How well do first-principles methods describe C14N4Cl4F6 (P-1)?

Volume
- calculated, r2SCAN+rVV10: 13.17 Å³/atom
- expt.: 13.59 Å³/atom (100 K, diffraction)